[optB86b-vdW] monoclinic B12 H10 O24 Zn1 (P21/c): volume = 8.9 Å³/atom [observed: volume = 8.94 Å³/atom (296 K, diffraction)]
[SCAN] tetragonal Cl1 Na3 O4 W1 (P4/nmm): volume = 16.1 Å³/atom [observed: volume = 16.83 Å³/atom (293 K, diffraction)]
[BEEF-vdW] orthorhombic bismuth zinc oxyborate (Pba2): bulk modulus = 87 GPa
[r²SCAN+rVV10] tetragonal CsAuI3 perovskite: lattice parameter along the a axis = 8.216 Å, lattice constant c = 11.992 Å [observed: a = 8.284, c = 12.092 Å (tetragonal distorted perovskite, powder X-ray diffraction)]
[HSEsol] triclinic Cu6 La4 Mn1 S10 (P-1): calculated minimum direct band gap = 2.45 eV
[BLYP] h-lutetium manganite (P63cm): C33 = 309 GPa, C44 = 93.5 GPa, C66 = 57.6 GPa
[PBE+D3] beta-silver monoiodide (P63mc): aggregate shear modulus = 4.37 GPa, polycrystalline elastic modulus E = 12.5 GPa, polycrystalline Poisson's ratio ν = 0.433, C11 = 36.8 GPa, C12 = 29.1 GPa, C13 = 26.8 GPa [observed: shear modulus = 4.4 GPa (β), Young's modulus = 12 GPa (β), Poisson's ratio = 0.4 (β), C11 = 29.3 GPa (wurtzite, 298 K), C12 = 21.3 GPa (β, single crystal, 298 K, constant electric field), C13 = 19.6 GPa (wurtzite, 298 K)]
[rVV10] rock-salt lanthanum monosulphide (Fm-3m) (remark: the same as without the splitting, since it is a metal in rVV10): highest phonon frequency as q → 0 including the nonanalytic term = 251 cm⁻¹
[DFT (PBE)] L12 TmPt3: E_f = -1.06 eV atom⁻¹ [observed: formation enthalpy = -364 kJ/mol (give or take 0.022, by direct synthesis calorimetry)]
[rev-vdW-DF2] Nd3Te4 (I-43d) (remark: 4f moments left out): net magnetic moment μ = 0.00 μ_B/atom
[DFT (PBE)] orthorhombic Cs1 Er1 Te3 Zn1 (Cmcm): volume = 37.2 Å³/atom [observed: volume = 35.01 Å³/atom (153 K, diffraction)]
[DFT (r2SCAN)] BiCuOSe (P4/nmm): lattice parameter along the a axis = 3.918 Å, lattice constant c = 9.030 Å [observed: a = 3.929, c = 8.929 Å (powder XRD)]
[LC-ωPBE] tetragonal cadmium telluromolybdate (P-421m), geometry optimized at the r²SCAN+rVV10 level: calculated minimum direct band gap = 9.58 eV [observed: band gap = 3.59 eV (tetragonal)]
[DFT (PBE)] cubic K1 O6 Os2 (Fd-3m): lattice parameter along the a axis = 10.185 Å [observed: a = 10.101 Å (cubic beta-pyrochlore, X-ray diffraction)]
[B3LYP] rhombohedral dithallium sulfide (R3): calculated minimum direct band gap = 1.72 eV [observed: band gap = 1.12 eV (anti-CdI2-type superstructure, optical absorption)]
[HSEsol] hexagonal Gd1 Ru2 (P63/mmc): Gd spin moment = 7.18 Bohr magnetons, Ru spin moment = 0.73 Bohr magnetons
[HSE06+D3] HoB2 (P6/mmm): E_f = -0.75 eV atom⁻¹
[PBE+U] spinel cadmium thiochromite: clamped-ion dielectric permittivity ε(∞) = 9.05 [observed: electronic permittivity = 7.84 (spinel, 79 K)]
[B3LYP] rhombohedral Ge1 Na2 S4 Sr1 (R3c): lattice parameter along the a axis = 24.099 Å, lattice constant c = 7.065 Å [observed: a = 23.543, c = 6.946 Å (296 K, diffraction)]
[RPBE] cubic europium titanium oxide (Pm-3m): C33 = 295 GPa, C44 = 90.3 GPa, C66 = 90.3 GPa [observed: C44 = 116.3 GPa (cubic perovskite, single crystal, 288 K, resonant ultrasound spectroscopy)]
[optB88-vdW] iridarsenite (IrAs2) (P21/c): calculated minimum direct band gap = 0.84 eV
[revPBE+D3] B20 cobalt monosilicide (P213): C33 = 442 GPa, C44 = 141 GPa, C66 = 141 GPa [observed: C44 = 115.9 GPa (single crystal, 300 K)]
[LC-ωPBE] monoclinic Bi1 P2 S7 Tl2 (C2/c), geometry optimized at the r²SCAN+rVV10 level: calculated minimum direct band gap = 7.32 eV
[hybrid DFT (HSE06)] cubic Ga1 Nb4 S8 (F-43m): net magnetic moment μ = 0.05 μ_B/atom